{"formula": "La8Mg2P3S6", "sg": "R-3m", "xc": "r²SCAN+rVV10", "atomic volume [A^3/atom]": 25}
{"formula": "orthorhombic KTmMo2O8", "sg": "Pbcn, No. 60", "xc": "HSE06 hybrid DFT", "atomic volume [A^3/atom]": 16}
{"formula": "rhombohedral Sc3Ti5C8", "sg": "R-3m, No. 166", "xc": "r2SCAN meta-GGA", "atomic volume [A^3/atom]": 11}
{"formula": "monoclinic TiTaO3N", "sg": "P21, No. 4", "xc": "r²SCANh", "atomic volume [A^3/atom]": 10}
{"formula": "monoclinic BeAlSiO3N", "sg": "P21/m, No. 11", "xc": "r2SCAN meta-GGA", "atomic volume [A^3/atom]": 10}
{"formula": "Mg3ZnSb8", "sg": "C222", "xc": "r²SCAN+rVV10", "atomic volume [A^3/atom]": 30}
{"formula": "tetragonal Sr3SiO5 (tristrontium silicate)", "sg": "P4/ncc, No. 130", "xc": "r²SCAN0", "atomic volume [A^3/atom]": 14, "experiment": "volume = 14.32 Å³/atom (diffraction)"}
{"formula": "orthorhombic NaAgAs2", "sg": "Pna21, No. 33", "xc": "HSE06 hybrid DFT", "atomic volume [A^3/atom]": 24}
{"formula": "rhombohedral TiVO3", "sg": "R3c, No. 161", "xc": "r²SCAN+U", "atomic volume [A^3/atom]": 10}
{"formula": "triclinic Ra2BaCoO4(O2)", "sg": "P-1, No. 2", "xc": "r²SCAN+U", "atomic volume [A^3/atom]": 19}
{"formula": "CdInPS", "sg": "P3m1", "xc": "r2SCAN meta-GGA", "atomic volume [A^3/atom]": 26}
{"formula": "rhombohedral BiSn4PTe4", "sg": "R3m, No. 160", "xc": "r2SCAN meta-GGA", "atomic volume [A^3/atom]": 31}